Computed values

Zr2CB [P-3m1] by PET-OMat-S (machine-learned potential) => lowest optical phonon at the zone centre (negative if imaginary) 207.6 cm⁻¹
zinc-blende beryllium selenide by GW (G₀W₀@PBE) => computed smallest direct gap 5.787 eV [expt.: smallest direct gap 5.5 eV (zincblende, direct gap at zone centre)]
HgTe [F-43m], at 8 GPa by GGA-PBEsol => longitudinal speed of sound in a polycrystal 3.205 km/s, transverse speed of sound in a polycrystal 1.021 km/s, elastic Debye temperature 111.1 K [expt.: HgTe (F-43m) at ambient pressure: longitudinal speed of sound 2.76 km/s (298 K); HgTe (cubic, F-43m) at ambient pressure: Debye temperature 143 K]
zinc-blende beryllium sulfide by GGA-PBE => volume 14.5 Å³ per atom
ordered Sc0.25In0.25Al0.5N [P4mm] by DFT-LDA (remark: doubtful: it includes the strain energy of another functional's geometry) => formation energy -1.45 eV per atom
D022 TiAl3 [I4/mmm] by GGA-PBE => density of states within about 0.2 eV of the Fermi level 0.446 states/eV per atom, mean Fermi velocity 4.551 10⁵ m/s
CuAu-ordered Ga0.5Al0.5As [P-4m2], ε_[001] = -3.6%, uniaxial by GW (G₀W₀@PBE) => computed smallest direct gap 1.661 eV
PtNiAl3 [P3m1] by GGA-PBEsol => volume 14.7 Å³ per atom
W5Nb3 [R32] by GGA-PBEsol => density of states within about 0.2 eV of the Fermi level 0.781 states/eV per atom, shear modulus (Hill average) 76.85 GPa, Young's modulus (Hill average) 209.9 GPa, elastic constant C11 357.5 GPa, elastic constant C12 195.5 GPa, elastic constant C13 229.0 GPa
Ni3Si (trinickel silicide) [Pm-3m] by PET-OMAD-S (machine-learned potential) => bulk modulus 239 GPa
Mg2SiO4 (magnesium orthosilicate) [Fd-3m], +2.4% strain along the [001] axis, no transverse cell relaxation by GGA-PBEsol => mean distance to the nearest neighbour 1.792 Å, shortest distance from Si to its first shell of neighbours 1.681 Å, longest distance from Si to its first shell of neighbours 1.681 Å
WAlN2 [P3m1] by GGA-PBE => density of states within about 0.2 eV of the Fermi level 0.673 states/eV per atom, mean Fermi velocity 2.412 10⁵ m/s
LiBC (lithium borocarbide) [P6_3/mmc], 3 GPa by PW91 => volume 7.5 Å³ per atom
CaCN2 (calcium cyanamide) [R-3m] by GGA-PBEsol => shear modulus (Hill average) 19.07 GPa, Young's modulus (Hill average) 52.74 GPa, elastic constant C11 103.9 GPa, elastic constant C12 38.03 GPa, elastic constant C13 56.87 GPa
delta-AuSn [P63/mmc], +1% biaxial strain in the (11-20) plane by GGA-PBE => density of states within about 0.2 eV of the Fermi level 0.339 states/eV per atom, mean Fermi velocity 11.15 10⁵ m/s, energy relative to the unstrained cell 0.963 meV/atom, mean in-plane stress, positive in tension 0.682 GPa
CaAl2C2 [P-3m1] by GGA-PBEsol => hole mass (harmonic mean over directions) 0.467 m_e, shear modulus (Hill average) 112.4 GPa, Young's modulus (Hill average) 261.7 GPa, elastic constant C11 305.4 GPa, elastic constant C12 63.96 GPa
MoRuRhAl [P4mm] by GGA-PBEsol => density of states within about 0.2 eV of the Fermi level 0.636 states/eV per atom, mean Fermi velocity 5.001 10⁵ m/s, shear modulus (Hill average) 127.3 GPa, Young's modulus (Hill average) 327.3 GPa, elastic constant C11 453.1 GPa, elastic constant C12 105.5 GPa
Hf3MoN4 [P-6m2] by r2SCAN meta-GGA => volume 11.2 Å³ per atom
GaAlO3 [R3m], biaxially strained by +0.5% in the (0001) plane by r2SCAN+D3(BJ) => volume 9.9 Å³ per atom
CsCl-type cesium bromide, 4 GPa by r2SCAN+D3(BJ) => volume 33.6 Å³ per atom
half-Heusler YNiSb, 4.5 GPa by GGA-PBEsol (remark: without LO-TO splitting) => highest zone-center phonon frequency 218 cm⁻¹
face-centered tetragonal indium by GGA-PBEsol => density 7.449 g/cm³, mean distance to the nearest neighbour 3.277 Å, shortest distance from In to its first shell of neighbours 3.277 Å, longest distance from In to its first shell of neighbours 3.376 Å [expt.: density 7.3 g/cm³ (face-centred tetragonal, 293 K)]
Ba2ZnN2 [I4/mmm] by PBE+D4 => volume 22.2 Å³ per atom [expt.: volume 22.51 Å³/atom (diffraction)]
HfSiTe (hafnium silicon telluride) [P4/nmm] by r2SCAN meta-GGA => density of states within about 0.2 eV of the Fermi level 0.178 states/eV per atom
AuAg2In [P-6m2] by r2SCAN meta-GGA => resistivity at 300 K 8.2 μΩ cm
NiAg [I4_1/amd] by EAM (force field) => shear modulus (Hill average) 26.39 GPa, Young's modulus (Hill average) 74.03 GPa, elastic constant C11 139.0 GPa, elastic constant C12 129.1 GPa, elastic constant C13 113.3 GPa, elastic constant C33 153.2 GPa
Ag2Sn [Fm-3m] by r2SCAN+D3(BJ)-ATM => density of states within about 0.2 eV of the Fermi level 0.375 states/eV per atom, mean Fermi velocity 11.71 10⁵ m/s
rock-salt zinc oxide by GGA-PBE (remark: without LO-TO splitting) => highest zone-center phonon frequency 210 cm⁻¹ [expt.: ZnO (P63mc): highest zone-centre phonon 552 cm⁻¹ (the silent B1 mode, at 10 K, by inelastic neutron scattering, on a single crystal)]
KYO2 [R-3m] by PBE0@PBE => computed band gap 6.57 eV
GaAlN2 [P3m1] by GGA-PBEsol => mean electron effective mass 0.24 electron masses
CuAl4 [I4/mmm] by GGA-PBEsol => resistivity from phonons at 300 K (in the basal plane) 4.238 μΩ cm, resistivity from phonons at 300 K (along c) 5.824 μΩ cm, electron-phonon coupling constant λ 0.381, electrons' mean free path at 300 K 15.73 nm
YSe (yttrium monoselenide) [Fm-3m], keeping the YS lattice by r2SCAN meta-GGA => computed band gap 0.00 eV [expt.: unstrained YSe (Fm-3m): band gap 0 eV (a metal, no gap)]